formula & space group & system & measured & theory & remark & result \\
\hline
PtI$_{2}$ & P$\bar{1}$ & gold atom occupying a platinum lattice site, substituted fraction x = 1/12 & - & HSE06 hybrid DFT & doubtful & theoretical widest gap near the Fermi level 0.529 eV; net spin moment of the cell 1 μB \\
LaYNb$_{2}$O$_{8}$ & C2 & neutral oxygen vacancy (site 2 of 4), calculated in a cell of 24 atoms & - & DFT (PBEsol) & - & theoretical widest gap near the Fermi level 2.545 eV; theoretical gap between filled and empty levels 0.746 eV \\
wurtzite CdSe & - & sulfur atom occupying a selenium lattice site, substituted fraction x = 1/18 & undoped CdSe (hexagonal, P63mc): band gap = 1.75 eV & rSCAN & - & theoretical widest gap near the Fermi level 1.071 eV; theoretical gap between filled and empty levels 1.071 eV \\
ordered Hf$_{0.5}$Zr$_{0.5}$O$_{2}$ & I4$_{1}$/a & - & - & vdW-DF-cx & - & theoretical widest gap near the Fermi level 4.309 eV; theoretical gap between filled and empty levels 4.309 eV \\
WMoSe$_{3}$Te & P3m1 & - & - & r2SCAN+rVV10 & - & theoretical widest gap near the Fermi level 0.697 eV; theoretical gap between filled and empty levels 0.697 eV \\
MgZnSe2 & P3m1 & neutral Se-on-Zn antisite, 36-atom cell & - & HSE06@PBE & - & theoretical widest gap near the Fermi level 1.881 eV; theoretical gap between filled and empty levels 1.881 eV \\
LiBr & I4/mmm & +2% biaxial strain in the (001) plane & unstrained LiBr (Fm-3m): band gap = 7.6 eV & B3LYP & - & theoretical widest gap near the Fermi level 6.453 eV; theoretical gap between filled and empty levels 6.453 eV \\
LiBaH3 & Pm-3m & neutral H vacancy, 40-atom cell & - & HSE06 hybrid DFT & - & theoretical widest gap near the Fermi level 1.791 eV; theoretical gap between filled and empty levels 0.758 eV; net spin moment of the cell 1 μB; largest spin moment on one atom 0.028 μB \\
TiSiC$_{2}$ & P6$_{3}$mc & - & - & GLLB-SC & - & theoretical widest gap near the Fermi level 2.047 eV; theoretical gap between filled and empty levels 2.047 eV \\
Ga$_{3}$AlAs$_{2}$P$_{2}$ & P1 & lead atom occupying a gallium lattice site (site 3 of 3), substituted fraction x = 1/12 & - & HSE06 hybrid DFT & - & theoretical widest gap near the Fermi level 1.350 eV; theoretical gap between filled and empty levels 0.000 eV \\
CsAsSe$_{2}$ & P2$_{1}$/c & neutral selenium vacancy (site 4 of 4), calculated in a cell of 32 atoms & - & PBE0@PBE & - & theoretical widest gap near the Fermi level 2.296 eV; theoretical gap between filled and empty levels 2.296 eV \\
MgHgSe2 & R3m & - & - & B3LYP & - & theoretical widest gap near the Fermi level 1.300 eV; theoretical gap between filled and empty levels 1.300 eV \\
Ga$_{4}$TeSe$_{2}$S & P3m1 & - & - & HSE06 hybrid DFT & - & theoretical widest gap near the Fermi level 1.342 eV; theoretical gap between filled and empty levels 1.342 eV \\
GaAlO$_{3}$ & R3c & tin atom occupying an aluminum lattice site, substituted fraction x = 1/8 & GaAlO3 (alloy, R-3c): band gap = 6.45 eV (film, XPS energy-loss onset) & DFT (PBE) & - & theoretical widest gap near the Fermi level 3.277 eV; theoretical gap between filled and empty levels 0.000 eV \\
ordered Mg$_{0.5}$Cd$_{0.5}$Te & P$\bar{4}$m2 & sulfur atom occupying a tellurium lattice site, substituted fraction x = 1/16 & - & HSE06@PBE & - & theoretical widest gap near the Fermi level 2.082 eV; theoretical gap between filled and empty levels 2.082 eV \\
W2MoS4Se2 & - & Sb substituting for Se (next to 2 Mo and 1 W) in a sheet, 1 in 6 & - & revTPSS & - & theoretical widest gap near the Fermi level 1.569 eV; theoretical gap between filled and empty levels 0.000 eV \\
CuScSe2 & I-42d & - & - & DFT (PBEsol) & - & theoretical widest gap near the Fermi level 1.066 eV; theoretical gap between filled and empty levels 1.066 eV \\
zinc-blende BeSe & - & - & band gap = 4.2 eV & HSE06@PBE & - & theoretical widest gap near the Fermi level 3.518 eV; theoretical gap between filled and empty levels 3.518 eV \\
TiSiN2O & Cc & neutral Si vacancy, 30-atom cell & - & DFT (PBEsol) & - & theoretical widest gap near the Fermi level 1.263 eV; theoretical gap between filled and empty levels 0.752 eV \\
hexagonal La$_{2}$O$_{3}$ & P$\bar{3}$m1 & - & band gap = 5.4 eV (single crystal, optical absorption edge) & r2SCAN+D3(BJ) & - & theoretical widest gap near the Fermi level 4.227 eV; theoretical gap between filled and empty levels 4.227 eV \\
BaNa$_{2}$S$_{2}$ & P$\bar{3}$m1 & - & - & PBE0@PBE & - & theoretical widest gap near the Fermi level 4.661 eV; theoretical gap between filled and empty levels 4.661 eV \\
YGaAl$_{2}$N$_{4}$ & P$\bar{4}$2m & neutral gallium on the aluminum site, calculated in a cell of 32 atoms & - & PBE0@PBE & - & theoretical widest gap near the Fermi level 3.623 eV; theoretical gap between filled and empty levels 3.623 eV \\
Sc$_{4}$AlInN$_{6}$ & C2 & silicon atom occupying a nitrogen lattice site (site 1 of 3), substituted fraction x = 1/24 & - & r2SCAN meta-GGA & doubtful & theoretical widest gap near the Fermi level 0.377 eV \\
ordered In$_{0.5}$Al$_{0.5}$Sb & R3m & mercury atom occupying an indium lattice site, substituted fraction x = 1/7 & - & r2SCAN meta-GGA & - & theoretical widest gap near the Fermi level 0.837 eV; theoretical gap between filled and empty levels 0.000 eV \\